rock-salt CrN (Fm-3m) was studied in MACE-MPA-0 (machine-learned potential) (remark: not the ground state), where its aggregate compressional wave velocity VP equals 5.554 km s⁻¹, its shear sound speed (polycrystalline) equals 2.434 km s⁻¹ and its Debye temperature from elastic wave velocities equals 398.5 K.

V₃Sb₇ (No. 229) was studied in SevenNet-0 (machine-learned potential), where its aggregate compressional wave velocity VP equals 3.608 km s⁻¹, its shear sound speed (polycrystalline) equals 1.626 km s⁻¹ and its Debye temperature from elastic wave velocities equals 193.5 K.

Within MACE-MPA-0 (machine-learned potential), Mo₃Pd (No. 221) is found to have an aggregate compressional wave velocity VP of 5.451 km s⁻¹, a shear sound speed (polycrystalline) of 2.308 km s⁻¹ and a Debye temperature from elastic wave velocities of 310.8 K.

Within DFT (PBE), anti-NiAs-type NbN is found to have an aggregate compressional wave velocity VP of 8.204 km s⁻¹, a shear sound speed (polycrystalline) of 4.715 km s⁻¹ and a Debye temperature from elastic wave velocities of 703.0 K. Experiment gives NbN (hexagonal epsilon-NbN, P63/mmc) a longitudinal speed of sound of 8.77 km/s (ceramic, 300 K, ultrasonic interferometry), a transverse speed of sound of 4.91 km/s (ceramic, 300 K, ultrasonic interferometry) and a Debye temperature of 738 K (ceramic, 300 K, from elastic constants, ultrasonic interferometry).

Fe3Si (Pm-3n) was studied in SevenNet-l3i5 (machine-learned potential), where its aggregate compressional wave velocity VP equals 6.157 km s⁻¹, its shear sound speed (polycrystalline) equals 3.059 km s⁻¹ and its Debye temperature from elastic wave velocities equals 454.9 K. In experiments on Fe3Si (Fm-3m), the Debye temperature is 477 K.

Within MACE-MPA-0 (machine-learned potential), LiZnP (F-43m) is found to have an aggregate compressional wave velocity VP of 5.995 km s⁻¹, a shear sound speed (polycrystalline) of 3.505 km s⁻¹ and a Debye temperature from elastic wave velocities of 460.3 K.

Within SevenNet-l3i5 (machine-learned potential), ordered Mg₀.₂₅Zn₀.₇₅Se (No. 221) is found to have an aggregate compressional wave velocity VP of 4.441 km s⁻¹, a shear sound speed (polycrystalline) of 2.377 km s⁻¹ and a Debye temperature from elastic wave velocities of 292.1 K.

FeSi (P213) (on the lattice of RuSi) was studied in SevenNet-l3i5 (machine-learned potential), where its aggregate compressional wave velocity VP equals 4.175 km s⁻¹, its shear sound speed (polycrystalline) equals 2.834 km s⁻¹ and its Debye temperature from elastic wave velocities equals 387.4 K. Measurements on unstrained FeSi (P213) find a Debye temperature of 690 K (from elastic constants, ultrasonic elastic constants).

Within DFT (PBEsol), half-Heusler YPdBi (No. 216) is found to have an aggregate compressional wave velocity VP of 3.946 km s⁻¹, a shear sound speed (polycrystalline) of 2.127 km s⁻¹ and a Debye temperature from elastic wave velocities of 244.2 K.

rock-salt YS was studied in PET-OMAD-S (machine-learned potential), where its aggregate compressional wave velocity VP equals 5.519 km s⁻¹, its shear sound speed (polycrystalline) equals 2.870 km s⁻¹ and its Debye temperature from elastic wave velocities equals 350.5 K. Experimentally, it has a longitudinal speed of sound of 5.794 km/s (single crystal, isotropic average of ultrasonic single-crystal elastic constants), a transverse speed of sound of 3181 m/s (NaCl type, polycrystal) and a Debye temperature of 358 K (single crystal, calorimetric, low-temperature specific heat).

NaCu₂ (No. 227) (on the lattice of NaAg2) was studied in MACE-MPA-0 (machine-learned potential), where its aggregate compressional wave velocity VP equals 2.580 km s⁻¹, its shear sound speed (polycrystalline) equals 1.740 km s⁻¹ and its Debye temperature from elastic wave velocities equals 201.7 K.

elpasolite Cs₂NaSbCl₆ was studied in PET-MAD-S 1.6 (machine-learned potential), where its aggregate compressional wave velocity VP equals 3.332 km s⁻¹, its shear sound speed (polycrystalline) equals 1.893 km s⁻¹ and its Debye temperature from elastic wave velocities equals 198.8 K.

Al₃PAs₂ (No. 9) was studied in GFN1-xTB (tight binding), where its aggregate compressional wave velocity VP equals 5.735 km s⁻¹, its shear sound speed (polycrystalline) equals 3.074 km s⁻¹ and its Debye temperature from elastic wave velocities equals 367.6 K.

Within CHGNet 0.3.0 (machine-learned potential), cubic BaSnO₃ is found to have an aggregate compressional wave velocity VP of 5.273 km s⁻¹, a shear sound speed (polycrystalline) of 2.796 km s⁻¹ and a Debye temperature from elastic wave velocities of 379.9 K. In the lab, it shows a longitudinal speed of sound of 6.37 km/s (at 95% of full density, at room temperature, by ultrasonic pulse-echo, on a polycrystal), a transverse speed of sound of 3.82 km/s (polycrystal, 95% dense, 295 K, ultrasonic pulse-echo) and a Debye temperature of 522 K (cubic, ceramic, from elastic constants).

metacinnabar (HgS) (on the lattice of CdS) was studied in DFT (PBE), where its aggregate compressional wave velocity VP equals 3.262 km s⁻¹, its shear sound speed (polycrystalline) equals 1.380 km s⁻¹ and its Debye temperature from elastic wave velocities equals 156.5 K. Experimentally, unstrained HgS (cinnabar, P3121) has a longitudinal speed of sound of 2.4 km/s and a transverse speed of sound of 1.27 km/s. Experimentally, unstrained HgS (phase not stated) has a Debye temperature of 152 K (calorimetric, extrapolated to 0 K).

Within r2SCAN meta-GGA, 2H-Si₀.₅Ge₀.₅ is found to have an aggregate compressional wave velocity VP of 6.605 km s⁻¹, a shear sound speed (polycrystalline) of 4.024 km s⁻¹ and a Debye temperature from elastic wave velocities of 476.7 K.

Within MACE-MPA-0 (machine-learned potential), TiCrCo₄ (No. 216) is found to have an aggregate compressional wave velocity VP of 6.116 km s⁻¹, a shear sound speed (polycrystalline) of 3.168 km s⁻¹ and a Debye temperature from elastic wave velocities of 458.0 K.

antifluorite Mg2Ge (Fm-3m) was studied in PET-OMat-S (machine-learned potential), where its aggregate compressional wave velocity VP equals 5.730 km s⁻¹, its shear sound speed (polycrystalline) equals 3.482 km s⁻¹ and its Debye temperature from elastic wave velocities equals 409.0 K. Measurements on it find a Debye temperature of 492 K (from elastic constants measured by sound velocities at 80-300 K).

Within PBE+D3(BJ), Sr₃PBi (No. 221) is found to have an aggregate compressional wave velocity VP of 3.813 km s⁻¹, a shear sound speed (polycrystalline) of 2.314 km s⁻¹ and a Debye temperature from elastic wave velocities of 227.2 K.

Within MACE-MPA-0 (machine-learned potential), LiYCu₄ (No. 216) is found to have an aggregate compressional wave velocity VP of 4.290 km s⁻¹, a shear sound speed (polycrystalline) of 2.231 km s⁻¹ and a Debye temperature from elastic wave velocities of 297.6 K.

Within MACE-MPA-0 (machine-learned potential), γ′-Fe₃NiN (on the lattice of Fe3PdN) is found to have an aggregate compressional wave velocity VP of 5.993 km s⁻¹, a shear sound speed (polycrystalline) of 3.251 km s⁻¹ and a Debye temperature from elastic wave velocities of 481.5 K.

Pb₃GeSe₄ (No. 221) was studied in DFT (PBEsol) (remark: doubtful), where its aggregate compressional wave velocity VP equals 3.583 km s⁻¹, its shear sound speed (polycrystalline) equals 2.032 km s⁻¹ and its Debye temperature from elastic wave velocities equals 224.9 K.

Ni (Fm-3m) was studied in SevenNet-l3i5 (machine-learned potential), where its aggregate compressional wave velocity VP equals 6.066 km s⁻¹, its shear sound speed (polycrystalline) equals 3.090 km s⁻¹ and its Debye temperature from elastic wave velocities equals 465.9 K. In the lab, it shows a longitudinal speed of sound of 6040 m/s (298 K), a transverse speed of sound of 3000 m/s (298 K) and a Debye temperature of 440 K (calorimetric, low-temperature limit).

AlGa₂PAs₂ (No. 44) was studied in r2SCAN meta-GGA, where its aggregate compressional wave velocity VP equals 5.753 km s⁻¹, its shear sound speed (polycrystalline) equals 3.359 km s⁻¹ and its Debye temperature from elastic wave velocities equals 396.2 K.

Within DFT (PBEsol), KZn₂Ga (No. 216) (remark: doubtful: the cell is unstable against strain in DFT) is found to have an aggregate compressional wave velocity VP of 2.863 km s⁻¹, a shear sound speed (polycrystalline) of 1.216 km s⁻¹ and a Debye temperature from elastic wave velocities of 150.0 K.

Li₆CdCl₈ (No. 225) was studied in SevenNet-0 (machine-learned potential), where its aggregate compressional wave velocity VP equals 4.520 km s⁻¹, its shear sound speed (polycrystalline) equals 2.550 km s⁻¹ and its Debye temperature from elastic wave velocities equals 317.5 K.

Mo₆GaP (No. 200) was studied in PET-OMAD-S (machine-learned potential), where its aggregate compressional wave velocity VP equals 6.534 km s⁻¹, its shear sound speed (polycrystalline) equals 3.612 km s⁻¹ and its Debye temperature from elastic wave velocities equals 492.5 K.

GaSb (on the lattice of GaBi) was studied in DFT (PBE), where its aggregate compressional wave velocity VP equals 3.505 km s⁻¹, its shear sound speed (polycrystalline) equals 2.276 km s⁻¹ and its Debye temperature from elastic wave velocities equals 230.7 K. Experimentally, unstrained GaSb (F-43m) has a longitudinal speed of sound of 4.3 km/s and a transverse speed of sound of 2.52 km/s. Experimentally, unstrained GaSb (zincblende, F-43m) has a Debye temperature of 270 K (80 K, calorimetric, specific heat).

Within rev-vdW-DF2, rock-salt InSe (Fm-3m) is found to have an aggregate compressional wave velocity VP of 3.451 km s⁻¹, a shear sound speed (polycrystalline) of 1.632 km s⁻¹ and a Debye temperature from elastic wave velocities of 184.8 K. Measurements on InSe (hexagonal) find a Debye temperature of 190 K.

BeTe (F-43m) was studied in PET-OMAD-S (machine-learned potential), where its aggregate compressional wave velocity VP equals 4.620 km s⁻¹, its shear sound speed (polycrystalline) equals 2.735 km s⁻¹ and its Debye temperature from elastic wave velocities equals 321.3 K.

Within MACE-MPA-0 (machine-learned potential), CsCl-type LuAu is found to have an aggregate compressional wave velocity VP of 3.342 km s⁻¹, a shear sound speed (polycrystalline) of 1.785 km s⁻¹ and a Debye temperature from elastic wave velocities of 211.8 K.

rock-salt GeS (No. 225) was studied in PBE+SOC, where its aggregate compressional wave velocity VP equals 5.468 km s⁻¹, its shear sound speed (polycrystalline) equals 3.345 km s⁻¹ and its Debye temperature from elastic wave velocities equals 404.7 K.